DFT results

We ran r²SCANh on Cd5ZnO6 (cadmium zinc oxide) (C2/m) and found that its formation energy from the elements is -1.27 eV atom⁻¹. Experimentally, NpPd3 (Pm-3m) has an ordered moment of 2 μB (for Np, neutron diffraction). We ran r2SCAN on cubic NpPd3 and found that its maximum magnetic moment on an individual atom is 3.23 μ_B, its Js is 0.00 T, its unsigned degree of spin polarisation at EF is 0.00 % and its energy of the lowest non-ferromagnetic order relative to the ferromagnetic state is -31 meV per magnetic atom. We ran r2SCAN on Zr2Be3Si (zirconium beryllium silicide) (Fmmm) and found that its volume per atom is 14.0 Å³/atom. When A15 Nb3Ga is calculated with RPBE (remark: +1.43 eV and +1.88 eV on other faces), the DFT-RPBE ΔΔE_ads(H − N) is 1.683 eV. We ran an optimally tuned hybrid (PBE-based, with a spin-orbit correction) on Br2 Ca3 Ge1 (Immm) and found that its calculated direct–fundamental bandgap difference (optimally tuned hybrid functional) is 0.00 eV. When N1 S3 Tb3 (Pnma) is calculated with r²SCAN+rVV10, the formation energy from the elements is -2.34 eV atom⁻¹. We ran r2SCAN on Ni2FeO4 (nickel iron oxide) (Fd-3m) and found that its bulk modulus K is 206 GPa. We ran r2SCAN on the P_i defect in ordered TiGe0.5Si1.5 (Pmmn) and found that its binding energy Eb of one inserted P atom is -4.05 eV, its partial atomic volume of a single added P atom is 27.2 Å³ and its change in total magnetic moment of the cell on adding one P atom is 0.00 μ_B. When As1 Sb3 Te6 (Cm) is calculated with the RPA on parting layers (on PBEsol's orbitals, with r²SCAN+D4's spacing and relaxation), the E_exf (RPA) is 18.1 meV/Å^2. We ran r2SCAN on LaNi2Ge2 (I4/mmm) and found that its volume per atom is 17.3 Å³/atom. When the (131) surface of TiAl2 (Cmmm) is calculated with r2SCAN, the surface energy γ is 1.62 J m⁻². We ran RPBE on the (131) surface plane of Sc5TiN6 (scandium titanium nitride) (C2/m) (remark: on (131), N next to Sc, H to N and Sc) and found that its dissociative adsorption barrier of gas-phase NH3 (RPBE) is 0.29 eV, its RPBE activation energy for NH3* dissociation is 0.66 eV and its RPBE energy of the NH3 dissociation transition state relative to the gas-phase molecule and clean surface is 0.292 eV. We ran the study of doping limits (r²SCAN+rVV10, against HSE06's band edges) on Cd1 Cu2 Ge1 S1 Te3 (Cm) and found that its upper limit of the Fermi level under n-type doping, measured down from the CBM is 0.32 eV, its p-type dopability limit above the valence band edge is -0.14 eV and its minimum of the electron and hole doping limits is -0.14 eV. We ran r2SCAN on K2ThO3 (potassium thorium oxide) (C2/c) and found that its bulk modulus K is 62 GPa. We ran r²SCAN+rVV10 on the (0001) surface plane of BaAg2S2 (barium silver sulfide) (P-3m1) and found that its surface energy γ is 0.55 J m⁻². We ran DD-r²SCANH with spin-orbit coupling on zinc tin nitride (Pmc2_1) and found that its calculated band gap is 1.32 eV.